Computed values

C2PbSi (P-4m2)
functional: GW (G0W0@LDA)
calculated smallest direct gap: 1.500 eV

CdHgTe2 (P4/mmm)
functional: PBEsol
calculated band gap: 0.00 eV

AsNb3P3Ta (Cm), +2% equibiaxial strain in (001)
functional: vdW-DF
calculated band gap: 0.00 eV

CCrTe (Pmn21), under biaxial strain of +2% in the (010) plane, other dimensions fixed
functional: LDA
net moment: 0.72 μB/atom

Te2Ti, sheet
functional: HSE06
remark: doubtful: this k-mesh is coarse for a metal
work function: 4.79 eV

willemite-II N4Si3, +2% equibiaxial strain in (001)
functional: GFN1-xTB (tight binding)
volume: 10.6 Å³/atom
measured: unstrained N4Si3 (P63/m): volume = 10.39 Å³/atom (150 K, diffraction)

AsGa6N3P2 (P3m1), -2.4% equibiaxial strain in (0001)
functional: r2SCAN
lattice constant a: 3.458 Å
lattice constant c: 17.81 Å
density: 5.378 g/cm³
mean distance to the nearest neighbour: 2.074 Å
shortest distance from As to its first shell of neighbours: 2.313 Å
longest distance from As to its first shell of neighbours: 2.457 Å

GaInP2 (P3m1)
functional: PET-OMat-S+D3(BJ) (machine-learned potential)
bulk modulus: 71 GPa

Co2Ni3Si10 (I4/mmm)
functional: PBEsol
energy of formation: -0.53 eV/atom

InSb3Se6, sheet
functional: PBEsol+D3(BJ)
calculated smallest direct gap: 1.024 eV

O3W (P4/nmm), under biaxial strain of +1.6% in the (001) plane, other dimensions fixed
functional: LDA
energy relative to the unstrained cell: 11.11 meV/atom
mean in-plane stress, positive in tension: 8.898 GPa

C11b PdTi2
functional: PBEsol
density of states within about 0.2 eV of the Fermi level: 0.647 states/eV per atom
mean Fermi velocity: 4.050 10⁵ m/s

Hg4Pb4S7Se (Cm), using the Pb4Cd4S7Se cell parameters
functional: PBEsol
remark: doubtful
hole mass (harmonic mean over directions): 0.560 m_e

MgPbO2 (P4mm)
functional: LDA
mean electron mass: 0.38 m_e

NbSi4W (I41/amd)
functional: r2SCAN
volume: 14.0 Å³/atom

Co4Fe3Ni5 (P2/m)
functional: MACE-MPA-0 (machine-learned potential)
energy of formation: -0.04 eV/atom